Calculated properties

As measured, CaO3Sn (Pm-3m) has a volume of 10.97 Å³/atom (diffraction).
Q: What does r2SCAN give for post-perovskite CaO3Sn?
A: The volume is 12.3 Å^3/atom.

Q: What does PBEsol give for Ni3PtSr2 in R-3m?
A: The computed energy band gap is 0.00 eV.

Task: estimate the GFN1-xTB (tight binding) result for InGa3N4 in P-4m2 (+0.75% uniaxial strain along [100]).
Answer: volume 13.9 Å^3/atom

Q: What does LDA give for AgPdAl2 in Fm-3m (remark: doubtful)?
A: The average Fermi velocity is 12.88 10⁵ m/s.